trigonal As7Ga8P [P3m1, No. 156], -2.4% (0001) biaxial strain | PET-MAD-S 1.6+D3(BJ) (machine-learned potential) | cell volume per atom: 21.3 Å3/atom
tetragonal copper indium oxide CuInO2 [I4mm, No. 107], at 8 GPa | r²SCAN+D3(BJ) | cell volume per atom: 12.4 Å3/atom [experiment: CuInO2 (R-3m) at ambient pressure: volume = 13.60 Å³/atom (diffraction)]
Li4CuNiO4 [Aea2] | PBE+U | magnetization M: 0.30 μB/atom
delta-AlHO2 [Pmn21, No. 31] | HSE06@PBE | calculated VBM–CBM gap: 7.52 eV
tetragonal Cr2O6PbSi [P4mm, No. 99] | DFT-LDA | calculated VBM–CBM gap: 0.00 eV
cubic CGeO4 [F-43m, No. 216] | DFT (PBEsol) | electron effective mass m*: 0.58 m₀
tetragonal Y-Co-Pb compound YCoPb5 [P4/mmm, No. 123] | DFT-LDA | magnetization M: 0.07 μB/atom
hexagonal MoSeTe [P-6m2, No. 187], +2.25% axial strain along [1-100] at fixed cross-section | HSE06 hybrid DFT | calculated minimum direct band gap: 0.927 eV
hexagonal titanium vanadium silicide Ti3V2Si3 [P63/mcm, No. 193], -3% (10-10) biaxial strain, out-of-plane dimension fixed | DFT (PBE) | D(E) averaged from about 0.4 eV below to about 0.4 eV above EF: 0.623 states/eV per atom
hexagonal AsAuK5P [P63mc, No. 186] | PET-MAD-S 1.6+D3(BJ) (machine-learned potential) | cell volume per atom: 32.4 Å3/atom
CsMgBi [P4/nmm] | r2SCAN meta-GGA | elastic Debye temperature θD: 139.3 K
CsCoCrF7 [Cmcm] | PBE+U | formation energy from the elements: -2.63 eV atom⁻¹